First-principles data

Task: estimate the r2SCAN+rVV10 result for ZnBe3Se3S (Pmn2_1).
Answer: magnetization M 0.00 μB per atom

Task: estimate the r2SCAN meta-GGA result for TiMoTc (Cmmm).
Answer: magnetization M 0.00 μB per atom

Task: estimate the a calculation of effective masses (r2SCAN on HSE06's structure, without spin-orbit coupling) result for Be2Ga5P5Se2 (Imm2).
Answer: minimum directional electron effective mass 0.38 m0, electron effective mass in the heaviest direction 0.51 m0, DOS effective mass of electrons mde 0.91 m0, interband spacing to the next-higher band at the electron band edge 0.18 eV, minimum energy separation to the next conduction band for states near the CBM 0.14 eV and splitting between the spin-up and spin-down conduction band minima 0.00 eV

Task: estimate the the study of adsorption in HSE06+D4 (starting from r2SCAN's structures) result for a (001) slab of Ba3Sc2O6 (I4/mmm) (slab: large).
Answer: adsorption energy E_ads of CO calculated using HSE06 with the D4 dispersion correction -0.49 eV

Q: What does r2SCAN+rVV10 give for a (0001) slab of Ba3NF3 (R-3)?
A: The IP is 2.45 eV.

Task: estimate the r2SCAN meta-GGA result for a (001) slab of Rb2Zn3Se4 (Ibam) (remark: may be polar).
Answer: surface energy 0.90 J m-2

Q: What does r2SCAN meta-GGA give for TaB (Cmcm)?
A: The shear modulus is 228 GPa and the modulus of elasticity is 547 GPa.

Q: What does r2SCAN+U give for Mn2O(AsO4) (Pnnm)?
A: The calculated minimum direct band gap is 0.12 eV.

Task: estimate the r2SCAN meta-GGA result for Np4Zr5C5N4 (I4/mmm).
Answer: highest magnetic moment on any atom 2.55 μ_B, magnetization 0.00 T, abs((N_↑ − N_↓)/(N_↑ + N_↓)) at EF 0.00 % and energy gain of the FM state over the most stable alternative spin configuration -9 meV per magnetic atom

Task: estimate the derived from HSE06, and from the study of doping limits (r2SCAN+rVV10, against HSE06's band edges) result for Li2MgSiTe4 (I-42m).
Answer: energy span from the hole-doping limit to the electron-doping limit 0.64 eV

Task: estimate the r2SCAN meta-GGA result for a (110) slab of Cs8Pb7SnO12 (Pm) (remark: a learned potential puts a cut that couldn't be used 0.32 J/m² lower).
Answer: semilocal ionization energy 4.14 eV and electron affinity χ from a semilocal functional 1.55 eV

Q: What does DFT-LDA give for Mg2As2O7 (P2_1/c)?
A: The bulk modulus B is 101 GPa.

Q: What does r2SCAN meta-GGA give for Rb2SnP2 (Ibam)?
A: The magnetization M is 0.00 μB per atom.

Task: estimate the r2SCAN meta-GGA result for Y2Si3O3N4 (P-421m).
Answer: density ρ 4.30 g/cm3, formation energy with respect to competing phases 26 meV atom⁻¹ and cohesive energy 6.50 eV atom⁻¹

Task: estimate the r2SCAN+U result for NiCr2O7 (C2/c).
Answer: magnetization M 0.00 μB per atom

Task: estimate the r2SCAN meta-GGA result for a (11-20) slab of Ni2Sn (P6_3/mmc) (without spin polarization).
Answer: vacuum work function 4.65 eV

Q: What does r2SCAN meta-GGA give for Mn4Ir7Ge6 (Im-3m) (remark: the magnetic order is undecided)?
A: The highest magnetic moment on any atom is 4.19 μ_B, the magnetization is 0.83 T, the abs((N_↑ − N_↓)/(N_↑ + N_↓)) at EF is 36 % and the energy gain of the FM state over the most stable alternative spin configuration is 4 meV per magnetic atom.
Experimentally, Mn4Ir7Ge6 (Im-3m) has an ordered moment of 4.11 μB (for Mn, 10 K, neutron powder diffraction).

Task: estimate the HSE06+D3 result for NiSnSi2As4 (I-42m).
Answer: density ρ 5.27 g/cm3

Q: What does r2SCAN meta-GGA give for a (110) slab of Cu2SiSe3 (Cc)?
A: The surface energy is 0.33 J m-2.

Q: What does r2SCAN meta-GGA give for a (111) slab of TiVAl2 (I4/mmm)?
A: The vacuum work function is 4.09 eV.

Q: What does r2SCAN+rVV10, against HSE06's band edges give for As on Se's site in NaLaSe2 (I41/amd)?
A: The depth of the defect's deepest level from the nearer band edge is 1.22 eV, the donor transition level below the conduction band minimum is 2.10 eV and the dopant acceptor ionisation energy from the valence-band edge is 1.22 eV.

Q: What does an estimate of Ce³⁺'s light (r2SCAN+U ΔSCF and a learned potential's force constants) give for LaP3N6 (Pa-3)?
A: The estimated ΔE_Stokes(Ce³⁺) is 0.18 eV and the estimated FWHM of each of the two Ce³⁺ emission bands at 300 K is 174 meV.

Task: estimate the HSE06 hybrid DFT result for LiTeOF5 (P-1).
Answer: calculated minimum direct band gap 5.52 eV and calculated band gap in the presence of spin-orbit coupling 5.48 eV

Task: estimate the r2SCAN+U result for Mg32V7MoO40 (P2/m).
Answer: highest magnetic moment on any atom 2.23 μ_B and magnetization 0.38 T

Task: estimate the r2SCAN meta-GGA result for FeCo2Al4 (I4/mmm).
Answer: current spin polarisation (positive for majority spin) -47 %, minimum directional plasma frequency 2.81 eV, maximum plasma frequency over all directions 3.19 eV, ρλ 25.6 10⁻¹⁶ Ω m², (ρλ)_min (best transport axis) 23.2 10⁻¹⁶ Ω m² and ρ0λ along the worst transport axis 32.5 10⁻¹⁶ Ω m²

Task: estimate the r2SCAN+rVV10 result for ordered Cs0.5K1.5SiAs2 (Pmma).
Answer: atomic volume 33.4 Å3/atom

Q: What does r2SCAN meta-GGA give for SrPb5Cu2S7 (P1)?
A: The atomic volume is 24.5 Å3/atom.

Q: What does r2SCAN meta-GGA give for MgGeP2 (Pna2_1)?
A: The atomic volume is 22.1 Å3/atom.

Q: What does r2SCAN+U give for the (110) surface of Ca4V2O9 (P21/m) (remark: perhaps lowered by a distortion)?
A: The surface energy is 0.56 J m-2.

Task: estimate the r2SCAN+rVV10 result for CdThSe3 (Cmcm).
Answer: calculated energy gap 1.36 eV

Q: What does r2SCAN meta-GGA give for HfTi2AlN (Cmcm)?
A: The enthalpy of formation is -1.08 eV atom⁻¹.

Q: What does r2SCAN meta-GGA give for Pb7BiTe8 (Fm-3m)?
A: The density ρ is 8.01 g/cm3, the formation energy with respect to competing phases is 45 meV atom⁻¹, the cohesive energy is 2.94 eV atom⁻¹ and the total density of states (TDOS) at EF is 0.35 per eV per atom.